DFT results

monoclinic H₂CdSiO₄ (Pm) by PBEsol → volume 8 Å3/atom
cubic Al₂PdLi (Fm3̄m) by LAK → volume 14 Å3/atom; vs measured: volume = 13.81 Å³/atom (diffraction)